1. monoclinic CoPtSi₂ in P2₁: PET-OMAD-S (machine-learned potential) cell volume per atom 12.4 Å^3/atom
2. tetragonal MnFe₂Ni₃ in P4/mmm, +1% biaxial strain in the (001) plane: GGA-PBE net spin moment 1.70 μB/atom
3. trigonal SrBi₂O₆ in P3̄1m, +1.5% uniaxial strain along [0001]: GGA-PBEsol energy difference ΔE with respect to the unstrained lattice 0.512 meV per atom, uniaxial stress σ (positive in tension) 0.941 GPa
4. MoSeS in P-3m1: PBE0@PBE computed bandgap energy 1.75 eV [experiment: MoSeS (P3m1): band gap = 1.96 eV (film, 1 layer, 13 K, scanning tunnelling spectroscopy)]
5. tetragonal YCoGa₅ in P4/mmm, +4.5% biaxial strain in the (001) plane: GGA-PBE out-of-plane strain ε_⊥ for the (001) orientation -2.536 %
6. anatase-type SnO2 in I41/amd, +2.4% biaxial strain in the (001) plane, other dimensions held: rigid-ion Morse (force field) energy difference ΔE with respect to the unstrained lattice 20.58 meV per atom, mean in-plane stress σ_∥ (positive = tensile) 9.672 GPa
7. monoclinic silica (SiO₂) in Cc, -3.6% uniaxial strain along [010]: rev-vdW-DF2 m_e* 0.52 m_0 [experiment: SiO2 (amorphous): electron mass = 0.5 m_e (film, tunnelling effective mass, thermally grown thin oxide, Fowler-Nordheim tunnelling)]
8. B1 aluminum nitride: PW91 arithmetic mean of the Voigt and Reuss shear moduli 215.6 GPa, polycrystalline Young's modulus (Hill) 503.7 GPa, energy relative to zinc blende 160.8 meV per atom, Poisson's ratio ν_H in the Hill approximation 0.168, longitudinal sound speed in the polycrystalline material 11.56 km s⁻¹ [experiment: AlN (P63mc): shear modulus = 131 GPa, Poisson's ratio = 0.24 (ceramic, 298 K, hot-pressed), longitudinal speed of sound = 10.73 km/s (ceramic, sample density 3.254 g/cm3); AlN (hexagonal, P63mc): Young's modulus = 345 GPa]
9. cubic Au₂Bi in Fd3̄m: r²SCAN cell volume per atom 21.8 Å^3/atom [experiment: volume = 20.87 Å³/atom (diffraction)]
10. orthorhombic FeCoB₂ in Pmn2₁: MACE-MPA-0 (machine-learned potential) cell volume per atom 7.7 Å^3/atom
11. Li2GeMoS6 in R-3: PET-MAD-S 1.6 (machine-learned potential) C44 26.97 GPa, Poisson's ratio ν_H in the Hill approximation 0.278, longitudinal sound speed in the polycrystalline material 5.251 km s⁻¹, transverse acoustic velocity v_T in polycrystalline form 2.910 km s⁻¹, θ_D from elastic constants 370.9 K
12. monoclinic Co₂Pd₂GeSi₃ in Pm: GGA-PBEsol density of electronic states g(E) within roughly 0.2 eV on either side of the Fermi level 0.308 states/eV per atom